First-principles data

Am(BF4)3 (P63/m); r²SCAN; V/N 12.7 A^3/atom
Zr3In7 (C2/m); r²SCAN; V/N 22.2 A^3/atom
Y4MnOS6 (P63mc); r²SCAN; V/N 19.5 A^3/atom
K2NpBr2Cl4 (C2/m); r2SCAN+rVV10; V/N 31.2 A^3/atom
SrCoIrAs2 (I-4m2); r²SCAN; V/N 19.5 A^3/atom
CaY2Se4 (Imma); r2SCAN+rVV10; V/N 27.9 A^3/atom
La8Co3Pd2 (C2/m); r²SCAN; V/N 30.1 A^3/atom
MnNi15Sn4 (P4/mmm); r²SCAN; V/N 12.3 A^3/atom
Y3Ni8Zn (R3m); r²SCAN; V/N 14.3 A^3/atom
SrPuO2(SeO3)2 (P-1); r2SCAN+U; V/N 16.6 A^3/atom
Ta2WMn (Fm-3m); r²SCAN; V/N 15.7 A^3/atom
ordered PdSn0.25Ge0.75 (Pm); r²SCAN; V/N 17.0 A^3/atom
La6RhIrPt2 (R3); r²SCAN; V/N 31.1 A^3/atom
Sr2Cu2CoO7 (P1); r2SCAN+U; V/N 12.6 A^3/atom
Hf5Co4Cu (P4/mmm); r²SCAN; V/N 16.1 A^3/atom
La2ScGa (P21/m); r²SCAN; V/N 27.7 A^3/atom
C28H28CoN2O6 (P-1); r2SCAN+rVV10; V/N 8.8 A^3/atom
CsK2IrO2 (Pnnm); r2SCAN+rVV10; V/N 23.8 A^3/atom
Cs3AsTe3 (C2/m); r2SCAN+rVV10; V/N 49.7 A^3/atom
Y6SnSb2 (P-62m); r2SCAN+rVV10; V/N 28.5 A^3/atom
Tl2ReF7 (C2/c); r²SCAN; V/N 16.4 A^3/atom
SrMgSn (P4/nmm); r²SCAN; V/N 30.3 A^3/atom; vs measured: SrMgSn (Pnma): volume = 29.35 Å³/atom (diffraction)
SrFeRhO6 (P312); r2SCAN+U; V/N 13.1 A^3/atom
ScWIr6 (P4/mmm); r²SCAN; V/N 14.7 A^3/atom
Ba2ZnSbSe5 (Cmc21); r2SCAN+rVV10; V/N 28.5 A^3/atom
CaZnOSe (Pca21); r²SCAN; V/N 19.8 A^3/atom
NaAgP2O6 (C2/c); r²SCAN; V/N 12.4 A^3/atom
Na2CaOsO6 (P21/c); r²SCAN; V/N 12.6 A^3/atom
Mg3Pt2 (C2/m); r²SCAN; V/N 16.2 A^3/atom
Cr5Se8 (P-3m1); r²SCAN; V/N 20.3 A^3/atom
LaY3B24 (Pmmm); r²SCAN; V/N 9.9 A^3/atom
La4Sb3O4 (Amm2); r²SCAN; V/N 23.6 A^3/atom